When HfZrSiN₃ in I4mm, no. 107 is calculated with DFT (PBEsol), the resistivity times mean free path, ρλ (along c) is 72.72 10⁻¹⁶ Ω m².
When SrMg₂As₂ in P3̄m1, no. 164 (same cell size and shape as CaMg₂As₂) is calculated with HSEsol, the calculated smallest direct gap is 2.597 eV.
When TiAgAl in I4mm, no. 107 is calculated with EAM (force field) (remark: doubtful: it relaxed to a cell whose proportions differ from the given one's by over 8%), the elastic constant C44 is 29.51 GPa, the Poisson's ratio (Hill average) is 0.376, the longitudinal speed of sound in a polycrystal is 4.460 km/s, the transverse speed of sound in a polycrystal is 1.991 km/s and the elastic Debye temperature is 257.8 K.
In experiments on SiO2 (stishovite, P42/mnm), the bulk modulus is 288 GPa (high-pressure X-ray diffraction). We ran DFT (PBEsol) on stishovite (SiO2) in P42/mnm (at 8 GPa) and found that its bulk modulus is 332 GPa.
When K8Te3Se in Pm-3m is calculated with DFT (PBEsol), the formation energy is -1.01 eV per atom.
Measurements on ZnIn2S4 (Fd-3m) find a volume of 21.21 Å³/atom (diffraction). We ran PET-MAD-S 1.6 (machine-learned potential) on cubic zinc indium sulfide in Fd3̄m, no. 227 and found that its volume is 21.5 Å³ per atom.
We ran DFT (PBEsol) on CsCl-type LiHg and found that its density of states within about 0.2 eV of the Fermi level is 0.293 states/eV per atom, its mean Fermi velocity is 11.96 10⁵ m/s, its shear modulus (Hill average) is 19.73 GPa, its Young's modulus (Hill average) is 50.70 GPa, its elastic constant C11 is 51.97 GPa and its elastic constant C12 is 33.03 GPa.
Experiment gives Ag (Fm-3m) at ambient pressure a volume of 16.87 Å³/atom (diffraction). We ran EAM (force field) on Ag (silver) (under 15 GPa) and found that its volume is 15.3 Å³ per atom.
When In₂AlPAs₂ in I4̄m2, no. 119 is calculated with DFT (PBEsol), the electron effective mass is 0.05 electron masses.
When HfTiN in Pmn2₁, no. 31 is calculated with BLYP, the density of states within about 0.2 eV of the Fermi level is 0.507 states/eV per atom.
In the lab, Ge (Fd-3m) at ambient pressure shows a volume of 22.63 Å³/atom (diffraction). When Ge (germanium) (under 3 GPa) is calculated with DFT (PBEsol), the volume is 21.9 Å³ per atom.
Experimentally, BAs (zinc blende, F-43m) at ambient pressure has a smallest direct gap of 4.12 eV (300 K, spectroscopic ellipsometry). We ran PBE0 on cubic boron arsenide in F4̄3m, no. 216 (under 8 GPa) and found that its calculated smallest direct gap is 4.942 eV.
In experiments on SiC (3C, F-43m) at ambient pressure, the hole mass is 0.45 m_e. In experiments on SiC (F-43m) at ambient pressure, the Young's modulus is 440 GPa (polycrystal, CVD, over 99.99% dense). In experiments on SiC (cubic, F-43m) at ambient pressure, the C11 is 390 GPa and the C12 is 142 GPa. In experiments on SiC (zinc blende (3C, beta), F-43m) at ambient pressure, the shear modulus is 192 GPa (quoted earlier experiment). We ran DFT (PBEsol) on 3C-silicon carbide (under 5 GPa) and found that its hole mass (harmonic mean over directions) is 0.497 m_e, its shear modulus (Hill average) is 191.9 GPa, its Young's modulus (Hill average) is 454.7 GPa, its elastic constant C11 is 409.1 GPa and its elastic constant C12 is 155.6 GPa.
As measured, KCl (Fm-3m) has a bulk modulus of 17.5 GPa (rocksalt, 298 K, isothermal, from compiled compressibilities). We ran DFT (r2SCAN) on KCl (potassium chloride) and found that its bulk modulus is 18 GPa.
When CuAu-ordered Ga₀.₅Al₀.₅N is calculated with DFT (PBE), the calculated smallest direct gap is 2.849 eV.
When Pt₅AlP in P4/mmm, no. 123 is calculated with DFT (r2SCAN), the density of states within about 0.2 eV of the Fermi level is 0.131 states/eV per atom.
As measured, TiSi2 (Fddd) at ambient pressure has a volume of 14.14 Å³/atom (diffraction). We ran optB88-vdW on C54 TiSi2 in Fddd (at 6 GPa) and found that its volume is 13.9 Å³ per atom.
As measured, unstrained Ir (Fm-3m) has a volume of 14.15 Å³/atom (diffraction). We ran DFT (PBEsol) on fcc Ir in Fm-3m (+3% biaxial strain in the (001) plane) and found that its volume is 14.6 Å³ per atom.
We ran DFT-LDA on TiNiGe in F4̄3m, no. 216 (same cell size and shape as TiNiSb) and found that its magnetic moment is 0.00 μB per atom.
When Ti₂InC MAX phase is calculated with DFT (PBE), the density of states within about 0.2 eV of the Fermi level is 0.304 states/eV per atom.
We ran PET-OMat-S+D3(BJ) (machine-learned potential) on GeSSe in P3m1, no. 156 (-0.5% uniaxial strain parallel to [0001]) and found that its energy relative to the unstrained cell is 0.001 meV/atom and its uniaxial stress, positive in tension is 0.021 GPa.
When Heusler LuPd₂Pb in Fm3̄m, no. 225 is calculated with PET-OMAD-S (machine-learned potential), the lowest optical phonon at the zone centre (negative if imaginary) is 68.72 cm⁻¹.
In the lab, unstrained LuH2 (Fm-3m) shows a volume of 10.62 Å³/atom (diffraction). When cubic lutetium dihydride ((001) plane strained biaxially by +1.5%) is calculated with DFT (PBEsol), the volume is 10.3 Å³ per atom.
When Li2CN2 in I4/mmm (+1% uniaxial strain along [001]) is calculated with DFT (PBEsol), the bulk modulus is 51 GPa.
Experiment gives unstrained BaHgO2 (P6322) a volume of 20.59 Å³/atom (diffraction). We ran DFT (r2SCAN) on BaHgO2 in R-3m (-1.5% biaxial strain in the (0001) plane) and found that its volume is 23.4 Å³ per atom.
We ran Vashishta (force field) on zinc-blende InP in F-43m (-1% uniaxial strain along [111]) and found that its lowest optical phonon at the zone centre (negative if imaginary) is 322.9 cm⁻¹.
When HfMoN in P3m1, no. 156 is calculated with DFT (PBEsol), the elastic constant C13 is 150.5 GPa, the elastic constant C33 is 443.0 GPa, the elastic constant C44 is 102.5 GPa, the Drude plasma energy (mean over directions) is 4.582 eV, the Drude plasma energy (in the basal plane) is 4.468 eV and the Drude plasma energy (along c) is 4.803 eV.
Measurements on CdTe (F-43m) at ambient pressure find a volume of 34.01 Å³/atom (diffraction). We ran DFT (PBEsol) on CdTe (cadmium telluride) (under 2 GPa) and found that its volume is 32.7 Å³ per atom.
When ordered Ge₀.₂₅Si₀.₇₅ in P4̄m2, no. 115 (+3% [110]/[001] shear strain) is calculated with DFT (PBEsol), the mean distance to the nearest neighbour is 2.361 Å, the shortest distance from Si to its first shell of neighbours is 2.351 Å and the longest distance from Si to its first shell of neighbours is 2.409 Å.
We ran PW91 on CuIr₃ in Pm3̄m, no. 221 and found that its volume is 14.0 Å³ per atom.
As measured, unstrained PtCu3 (ordered L1_2, Pm-3m) has a band gap of 0 eV (metallic, no gap). We ran DFT (r2SCAN) on PtCu3 in Pm-3m (+2.4% uniaxial strain along [001]) and found that its calculated band gap is 0.00 eV.
We ran DFT (PBEsol) on ordered Hf₀.₅Ti₀.₅N in R3m, no. 160 and found that its lowest optical phonon at the zone centre (negative if imaginary) is 139.5 cm⁻¹, its resistivity from phonons at 300 K (in the basal plane) is 22.13 μΩ cm, its resistivity from phonons at 300 K (along c) is 24.04 μΩ cm, its electron-phonon coupling constant λ is 0.455 and its electrons' mean free path at 300 K is 5.896 nm.